Sr₃MoO₆ (C2/m, #12) (uniaxial [010] strain of -0.75%) was studied in HSE06, where its atomic volume equals 14.7 Å³/atom. RbCd₄P₂Sb (R-3m, #166) was studied in r2SCAN, where its ΔE_f equals -0.28 eV/atom. Within PBEsol, Fe₅NiPt₆ (Immm, #71) (remark: not the ground state) is found to have a net magnetic moment μ of 1.45 μB/atom. Within r2SCAN, Ta₄SnC₂Se (P-6m2, #187) is found to have an atomic volume of 15.3 Å³/atom. Within TASK, C₂H₈N₄O₃ (P2₁/c, #14) (remark: doubtful) is found to have a hole effective mass (harmonic mean over directions) of 6.729 m_e. Within PBEsol, CuBiO₂ (P2₁/m, #11) is found to have a total energy with respect to the Pma2 structure of -193.2 meV per atom. Within SG4, Ta4Mo (R-3m) (remark: without LO-TO splitting) is found to have a highest-frequency Γ mode without LO–TO splitting of 209 cm⁻¹. As measured, C4OS5 (Pc) has a volume of 18.66 Å³/atom (294 K, diffraction). C4OS5 (Pc) was studied in r²SCAN+D4, where its atomic volume equals 18.2 Å³/atom. TiTa₂Mo (P4/mmm, #123) was studied in rMS-RPBEl, where its atomic volume equals 17.1 Å³/atom. Within PBEsol, Mn₃Pt₄Ni (Cmmm, #65) (under uniaxial strain of +3.6% in the [100] direction, other dimensions fixed) is found to have a net magnetic moment μ of 0.00 μB/atom. Within HSE03, Mo₃GaC₂ (P6₃/mmc, #194) (in the Nb₃GaC₂ lattice) is found to have a D(E) averaged from about 0.4 eV below to about 0.4 eV above E_F of 0.614 states/eV per atom. Within PET-OMat-S (machine-learned potential), EuNiGe₃ (I4mm, #107) is found to have a ΔE_f of -0.54 eV/atom. Within GFN1-xTB (tight binding), WSSe (P-6m2, #187) (remark: doubtful: it relaxed to a cell whose proportions differ from the given one's by over 8%) is found to have a hole effective mass (harmonic mean over directions) of 1.159 m_e. In the lab, UGeS (tetragonal, P4/nmm) shows a density of 9.43 g/cm³ (X-ray density). UGeS (I4/mmm, #139) was studied in PBEsol, where its ρ equals 10.21 g/cm³, its average distance from each atom to its closest neighbor equals 2.696 angstrom, its cell length a equals 3.771 angstrom, its lattice parameter c equals 15.68 angstrom and its average distance from the S site to its 5 nearest neighbors equals 2.713 angstrom. Within r2SCAN, Na₃Ba₃Sb₂Bi (P-62m, #189) is found to have a hole effective mass (harmonic mean over directions) of 0.283 m_e. Within PBEsol, Ba2GeO4 (Ama2) is found to have a computed lowest direct band-gap energy E_dir of 3.596 eV. Cu₂CdPbTe₄ (I-42m, #121) was studied in PBEsol, where its ΔE_f equals -0.12 eV/atom. Within r²SCAN+rVV10, SnGeSe₄ (C2/m, #12) (remark: doubtful: two programs disagree under rev-vdW-DF2) is found to have an average distance from each atom to its closest neighbor of 2.600 angstrom and a cell length a of 12.79 angstrom. CeCuHf₂N₄ (Cmcm, #63) was studied in PBEsol+SOC, where its net magnetic moment μ equals 0.04 μB/atom. Experiment gives MnSb2O6 (trigonal chiral layered, P321) a saturation moment per atom of 0.5444 μB (powder, in a saturating field, 2.4 K, pulsed-field magnetisation). Within r2SCAN, trirutile MnSb₂O₆ (remark: not the ground state) is found to have a net magnetic moment μ of 0.55 μB/atom. Sn3Ge2C7 (P3m1) was studied in HSE06 (remark: doubtful: it includes the strain energy of another functional's geometry), where its ΔE_f equals 1.05 eV/atom. NbW2Pt2Al4 (C222) was studied in OFR2 (remark: doubtful: it includes the strain energy of another functional's geometry), where its ΔE_f equals -0.20 eV/atom. Within optB88-vdW, ZrTa₂C₃ (I4/mmm, #139) is found to have a D(E) averaged from about 0.2 eV below to about 0.2 eV above E_F of 0.304 states/eV per atom. Within PET-MAD-S 1.6 (machine-learned potential), ZnHg2SSe2 (Cmc21) is found to have a B_0 of 54 GPa.